Compound; Space group; System; expt.; Functional; Bulk modulus B [GPa]
AgF2H; R-3m; -; -; PET-OMAD-S (machine-learned potential); 49
cubic perovskite CsF3Hg; Pm-3m; -; -; PBEsol; 59
half-Heusler NiSnZr; -; -; -; PET-OMAD-S (machine-learned potential); 125
L10 AlTi; -; -; AlTi (γ, P4/mmm): bulk modulus 110 GPa (298 K); PET-OMAD-S (machine-learned potential); 107
zircon-type LuO4P; I4_1/amd; at 3 GPa; LuO4P (I41/amd) at ambient pressure: bulk modulus 169.3 GPa (Hill average of elastic constants measured by Brillouin scattering); PET-OMAD-S (machine-learned potential); 109
NbMo3; P2/m; -; -; SevenNet-l3i5 (machine-learned potential); 248
CuRu3; P4/mmm; -; -; PBE; 247
AlB2N3; I-4m2; -; -; PBEsol; 302
C11b Ni2Ta; -; -; -; PET-OMAD-S (machine-learned potential); 214
AuCu3-type Pd3Y; -; -; -; PBEsol; 147
CN2NbZr2; I4mm; -; -; PBEsol; 274
BN; F-43m; -1% uniaxial strain along [110]; unstrained BN (cubic, F-43m): bulk modulus 369 GPa; PBEsol; 397
AlAu2Sc; Fm-3m; -; -; PET-OMAD-S (machine-learned potential); 118
AlBN2; P-4m2; +1.5% shear strain between [001] and [100]; -; PBEsol; 270
wurtzite ZnTe; P63mc; -; ZnTe (F-43m): bulk modulus 51 GPa; PBEsol; 50
Mo3Ag; Pm-3m; -; -; EAM (force field); 154